rhombohedral intermetallic CaY2Au4Zn (R-3m, no. 166)
functional: r²SCAN
imaginary part of the interband dielectric function at 0.5 eV: 90
imaginary part of the interband dielectric function at 0.75 eV: 55
imaginary part of the interband dielectric function at 1 eV: 35
imaginary part of the interband dielectric function at 1.25 eV: 24
imaginary part of the interband dielectric function at 1.5 eV: 14
imaginary part of the interband dielectric function at 2 eV: 10

Nb3WB4 (Pm)
functional: r²SCAN
second-order elastic constant C46: -1.7 GPa

cubic intermetallic CePuAl4 (F-43m, no. 216)
functional: r²SCAN
ε1 at 633 nm: -0.54
Im(ε) at 633 nm: 23

FrAm2Cl8 (C2/m)
functional: r2SCAN+rVV10
average volume per atom: 26.9 Å³/atom

ScRu6P4 (P-6m2)
functional: r²SCAN
interband ε2 averaged over 800–2500 nm: 33

triclinic C18H8BrCl2F3N4 (P-1, no. 2)
functional: r2SCAN+rVV10
ΔEf: -0.12 eV atom⁻¹

rhombohedral Sc3Zr4TaN8 (scandium zirconium tantalum nitride) (R-3m, no. 166)
functional: r²SCAN
average atomic basin volume of scandium from Bader analysis: 8.7 Å³
average atomic basin volume of zirconium from Bader analysis: 11.3 Å³
average atomic basin volume of tantalum from Bader analysis: 11.4 Å³
average atomic basin volume of nitrogen from Bader analysis: 12.7 Å³

monoclinic F3 H8 Mn1 N2 O4 S1 (P21/c, no. 14)
functional: r2SCAN+U+rVV10
ΔEf: -1.34 eV atom⁻¹

trigonal CsRbNiH6 (cesium rubidium nickel hydride) (P3m1, no. 156)
functional: r2SCAN+rVV10
modulus of the rubidium nuclear quadrupole coupling e²Qq/h: 18.3 MHz
Rb NQR frequency ν_NQR (highest line): 9.14 MHz
main component Vzz of the EFG tensor at Ni: -0.82 ×10²¹ V/m²
electric field gradient asymmetry η at the nickel nucleus: 0.00
modulus of the nickel nuclear quadrupole coupling e²Qq/h: 3.23 MHz
Ni NQR frequency ν_NQR (highest line): 1.61 MHz

tetragonal Tl4HgCl6 (thallium mercury chloride) (P4/mnc, no. 128)
functional: r2SCAN+rVV10
mean atoms-in-molecules (AIM) charge on Tl: 0.74 e
mean atoms-in-molecules (AIM) charge on Hg: 0.87 e
mean atoms-in-molecules (AIM) charge on Cl: -0.64 e

monoclinic CuSeO4 (copper selenate) (P21/m, no. 11)
functional: r²SCAN
hole effective mass at 12 degrees from the direction perpendicular to the ab plane: 2.4 m_e
effective hole mass parallel to b: 3.3 m_e
m* of holes at 12° from the a-axis: 6.5 m_e

tetragonal intermetallic HfZr2Fe3 (P4/mmm, no. 123)
functional: r²SCAN
plasma energy ħω_p: 3.61 eV
RMS Fermi velocity: 4.55 ×10⁵ m/s
ρ·λ: 18.4 ×10⁻¹⁶ Ω m²
lowest plasma frequency ωp: 2.81 eV
maximum plasma frequency: 3.95 eV
ρλ product along the best axis: 15.4 ×10⁻¹⁶ Ω m²

rhombohedral intermetallic Ta6Zn7 (R-3m, no. 166)
functional: r²SCAN
remark: metallic, and in good metals electrons carry most of the heat
K/G: 1.61
longitudinal acoustic velocity: 5.04 km/s
vt: 2.94 km/s
average sound speed v_avg: 3.26 km/s
Debye characteristic temperature: 392 K
glass limit of κ_lat: 0.99 W/m·K

orthorhombic intermetallic Zr4PtZn3 (Pmm2, no. 25)
functional: r²SCAN
minimum Zn–Zn interatomic distance: 2.60 Å
NN Pt–Zn separation: 2.67 Å
NN Zr–Pt separation: 2.80 Å
NN Zr–Zn separation: 2.80 Å

tetragonal intermetallic LaZrSn (P4/nmm, no. 129)
functional: r²SCAN
average atomic basin volume of lanthanum from Bader analysis: 27.2 Å³
average atomic basin volume of zirconium from Bader analysis: 22.0 Å³
average atomic basin volume of tin from Bader analysis: 39.0 Å³

tetragonal Li2BeI4 (lithium beryllium iodide) (I-42m, no. 121)
functional: r2SCAN+rVV10
second-order elastic constant C11: 18.9 GPa
second-order elastic constant C12: 7.6 GPa
second-order elastic constant C13: 13.7 GPa
second-order elastic constant C33: 22.5 GPa
second-order elastic constant C44: 9.5 GPa
second-order elastic constant C66: 5.6 GPa

LaIn (P4/mmm)
functional: r²SCAN
electronic DOS at the Fermi energy: 0.61 per eV per atom

tetragonal Pt12In3Ge (platinum indium germanide) (P4/mmm, no. 123)
functional: r²SCAN
interband ε2 averaged over 800–2500 nm: 30

Na4InNp3N8 (C2/m)
functional: r²SCAN
saturation magnetization: 0.10 T
DOS spin polarization at EF: 100 %

triclinic C12H7Br3O (P-1, no. 2)
functional: r2SCAN+rVV10
rate of change of the band gap with pressure: -92.1 meV/GPa
calculated band gap volume deformation potential: 0.92 eV
calculated hydrostatic deformation potential of the lowest direct gap (dE/d ln V): 0.66 eV
modulus of hydrostatic compression: 10.0 GPa

tetragonal Cu2MnHfS4 (copper manganese hafnium sulfide) (I-42m, no. 121)
functional: r²SCAN
NN Cu–S separation: 2.31 Å
NN Mn–S separation: 2.40 Å
NN Hf–S separation: 2.41 Å

monoclinic B1 Ba1 F3 O1 (P21/c, no. 14)
functional: r²SCAN
B0: 54 GPa

monoclinic intermetallic Mg3AgIn4 (C2/m, no. 12)
functional: r²SCAN
Fermi-level DOS projected onto Ag 4d orbitals (per eV per Ag atom): 0.031
Fermi-level DOS projected onto In 5s orbitals (per eV per In atom): 0.12
Fermi-level DOS projected onto In 5p orbitals (per eV per In atom): 0.43

orthorhombic intermetallic Cu6Al5 (Cmmm, no. 65)
functional: r²SCAN
mean atoms-in-molecules (AIM) charge on Cu: -1.22 e
mean atoms-in-molecules (AIM) charge on Al: 1.47 e

tetragonal intermetallic TiFe2Ni9 (P4/mmm, no. 123)
functional: HSE
calculated electronic band gap: 0.00 eV

AgMn2InS4 (I-42m)
functional: r²SCAN
E_hull: 3 meV per atom
cohesive energy: 3.79 eV atom⁻¹
mass density: 4.18 g/cm³

orthorhombic PdSnSe (palladium tin selenide) (Pca21, no. 29)
functional: r²SCAN
average atomic basin volume of palladium from Bader analysis: 19.2 Å³
average atomic basin volume of tin from Bader analysis: 20.8 Å³
average atomic basin volume of selenium from Bader analysis: 23.4 Å³

monoclinic Hf2TiPd4As4 (hafnium titanium palladium arsenide) (Pm, no. 6)
functional: HSE
calculated Eg^SOC: 0.00 eV

tetragonal La11In6Ge4 (lanthanum indium germanide) (I4/mmm, no. 139)
functional: r²SCAN
average volume per atom: 30.3 Å³/atom
experiment: volume = 29.20 Å³/atom (diffraction)

hexagonal Ni2SnSb (nickel tin antimonide) (P-6m2, no. 187)
functional: r²SCAN
imaginary part of the interband dielectric function at 3 eV: 16
imaginary part of the interband dielectric function at 5 eV: 8.2

tetragonal La2Pt4AgGe3 (lanthanum platinum silver germanide) (P-4m2, no. 115)
functional: r²SCAN
main component Vzz of the EFG tensor at La: -3.64 ×10²¹ V/m²
electric field gradient asymmetry η at the lanthanum nucleus: 0.88
modulus of the lanthanum nuclear quadrupole coupling e²Qq/h: 18.1 MHz
La NQR frequency ν_NQR (highest line): 3.56 MHz
main component Vzz of the EFG tensor at Ag: 5.97 ×10²¹ V/m²
electric field gradient asymmetry η at the silver nucleus: 0.00

rhombohedral intermetallic Mg4Pt3Au (R-3m, no. 166)
functional: r²SCAN
plasma energy ħω_p: 7.51 eV
RMS Fermi velocity: 10.5 ×10⁵ m/s
ρ·λ: 9.42 ×10⁻¹⁶ Ω m²
lowest plasma frequency ωp: 7.50 eV
maximum plasma frequency: 7.53 eV
ρλ product along the best axis: 9.35 ×10⁻¹⁶ Ω m²